Computed values

MACE-MPA-0 (machine-learned potential) gives LiBiSe<sub>3</sub> (R-3c, No. 167) (remark: doubtful: it relaxed to a cell whose proportions differ from the given one's by over 8%) a wavenumber of the lowest-lying optical phonon at the Brillouin zone centre (negative if imaginary) of -69.99 cm-1.
SevenNet-l3i5+D3(BJ) (machine-learned potential) gives ScZnInO<sub>4</sub> (R3m, No. 160) (uniaxial strain ε = -0.8% along [11-20]) a wavenumber of the lowest-lying optical phonon at the Brillouin zone centre (negative if imaginary) of 76.87 cm-1.
AM05 predicts that HgSiO3 (C2/m) (at 6 GPa) has a calculated minimum direct energy gap of 0.649 eV.
GGA-PBEsol gives Li<sub>3</sub>Mn<sub>3</sub>SbO<sub>8</sub> (C2/m, No. 12) a length of lattice vector a of 10.26 angstrom, a lattice parameter b of 6.143 angstrom, a unit cell dimension c of 6.062 angstrom, a density of 4.619 g/cm^3, a mean distance to the closest neighbouring atom of 1.987 angstrom and a conventional unit cell angle β of 125.0 degrees.
GGA-PBEsol predicts that ordered Zn<sub>0.5</sub>Hg<sub>0.5</sub>Se<sub>0.5</sub>Te<sub>0.5</sub> (Pmm2, No. 25) (remark: doubtful: it includes the strain energy of another functional's geometry) has a formation energy per atom of -0.3 eV/atom.
PET-OMAD-S (machine-learned potential) gives WMo<sub>2</sub> (P-3m1, No. 164) (uniaxial strain ε = -2.4% along [0001]) a wavenumber of the lowest-lying optical phonon at the Brillouin zone centre (negative if imaginary) of 167.8 cm-1.
WC gives full-Heusler VFe<sub>2</sub>Al (+2% (110) biaxial strain, out-of-plane dimension fixed) an E<sub>strain</sub> of 14.87 meV atom⁻¹ and an avg. in-plane stress (+ = tension) of 9.972 GPa.
r2SCAN meta-GGA gives C14 ScFe<sub>2</sub> a N(E) within ~0.4 eV of E<sub>F</sub> of 0.568 states/eV per atom, a spin polarization P close to the Fermi level of -20.04 % and a maximum local spin moment of 2.202 Bohr magnetons.
SevenNet-0 (machine-learned potential) gives ordered InGa<sub>0.5</sub>Al<sub>0.5</sub>O<sub>3</sub> (R3, No. 146) a formation energy per atom of -2.0 eV/atom.
r2SCAN meta-GGA predicts that InAg<sub>3</sub>O<sub>2</sub> (Cmme, No. 67) (under 4 GPa) has a calculated bandgap energy of 0.0 eV.
PET-OMat-S (machine-learned potential) predicts that WN (P6<sub>3</sub>/mmc, No. 194) has a formation energy per atom of -0.3 eV/atom. When WN (phase not stated) is measured, the formation enthalpy is -24 kJ/mol.
GGA-PBEsol predicts that HfTa<sub>4</sub>C<sub>5</sub> (C2/m, No. 12) has a N(E) within ~0.2 eV of E<sub>F</sub> of 0.269 states/eV per atom.
MACE-MPA-0 (machine-learned potential) predicts that SrPbY<sub>4</sub>O<sub>8</sub> (Amm2, No. 38) has an average volume per atom of 16 Å^3/atom.
MACE-MPA-0 (machine-learned potential) predicts that Zn3SSeTe (Cm) (-2.4% uniaxial strain along [010]) has an E<sub>strain</sub> of 3.023 meV atom⁻¹ and a uniaxial stress (+ tensile, − compressive) of -1.674 GPa.
DFT-LDA gives LiCu<sub>3</sub>O<sub>2</sub> (R-3m, No. 166) a formation energy per atom of -0.9 eV/atom.
GGA-PBE gives Pb<sub>2</sub>FeTaO<sub>6</sub> (Pmm2, No. 25) (under biaxial strain of -1% in the (010) plane) (remark: not the ground state) a net magnetic moment μ of 0.4 μB per atom.
optB88-vdW predicts that PtHgIn (P3m1, No. 156) (P3m1 ordered phase, 33% dissimilar pairs) has a calculated bandgap energy of 0.0 eV.
GGA-PBE predicts that ordered AlP<sub>0.5</sub>As<sub>0.5</sub> (P-4m2, No. 115) (uniaxial strain ε = -1% along [110]) has an E<sub>strain</sub> of 0.558 meV atom⁻¹ and a uniaxial stress (+ tensile, − compressive) of -0.771 GPa.
PET-MAD-S 1.6 (machine-learned potential) gives Y<sub>5</sub>Si<sub>3</sub>Ge (P6<sub>3</sub>/mcm, No. 193) (remark: without LO-TO splitting) a top zone-centre optical mode of 259 cm-1.
DFT-LDA gives ZrS (P6<sub>3</sub>/mmc, No. 194) (remark: without LO-TO splitting) a top zone-centre optical mode of 350 cm-1.
MACE-MPA-0 (machine-learned potential) gives ordered Ge<sub>0.5</sub>Si<sub>1.5</sub>C<sub>3</sub> (Cm, No. 8) (under biaxial strain of -2% in the (001) plane) (remark: doubtful: it relaxed to a cell whose proportions differ from the given one's by over 8%) an E<sub>strain</sub> of 5.413 meV atom⁻¹ and an avg. in-plane stress (+ = tension) of -4.286 GPa.
GGA-PBEsol gives CuAu-I-type MnPd (remark: not the ground state; doubtful: it includes the strain energy of another functional's geometry) a formation energy per atom of 0.0 eV/atom.
AM05 gives SiC (P-6m2) an average volume per atom of 9 Å^3/atom. As measured, SiC (R3m) has a volume of 10.33 Å³/atom (diffraction).
GGA-PBE predicts that Al<sub>3</sub>AsSb<sub>2</sub> (P3m1, No. 156) has an electron effective mass of 0.08 m0.